DFT results

Ga5In2P5Sb2 (R3m, No. 160), at 0.5 GPa | PET-OMAD-S (machine-learned potential) | atomic volume 23.7 Å3/atom
TiNiGe4 (F222) | DFT-HSE06 | atomic volume 15.6 Å3/atom
BiSc2SbO8 (Cmmm, No. 65) | DFT-PBEsol | atomic volume 12.4 Å3/atom
AuPdSb2 (P-3m1, No. 164), at 2 GPa | DFT-HSE06 | atomic volume 21.6 Å3/atom
Zn5OTe4 (I-4, No. 82) | DFT-r2SCAN | atomic volume 24.2 Å3/atom
Sn2CdPbSe4 (P2/m, No. 10) | DFT-PBEsol | atomic volume 25.9 Å3/atom
CoGe2 (C2/m), +3% biaxial strain in the (001) plane | DFT-PBEsol | atomic volume 14.5 Å3/atom
GaAlAu10Sr2 (P-4m2, No. 115) | DFT-PBEsol | atomic volume 19.2 Å3/atom
HfCsSb (P4/nmm, No. 129) | DFT-PBEsol | atomic volume 43.2 Å3/atom
C15 Cr2Zr (Fd-3m, No. 227) | DFT-PBEsol | atomic volume 14.6 Å3/atom; vs measured: volume 15.65 Å³/atom (diffraction)
Sn2NiCu2Ag3 (R3m, No. 160), at 12 GPa | DFT-r2SCAN | atomic volume 14.9 Å3/atom
CH8AsN3O4 (P2_1/c, No. 14) | r2SCAN+D3(BJ) | atomic volume 9.1 Å3/atom; vs measured: volume 9.58 Å³/atom (295 K, diffraction)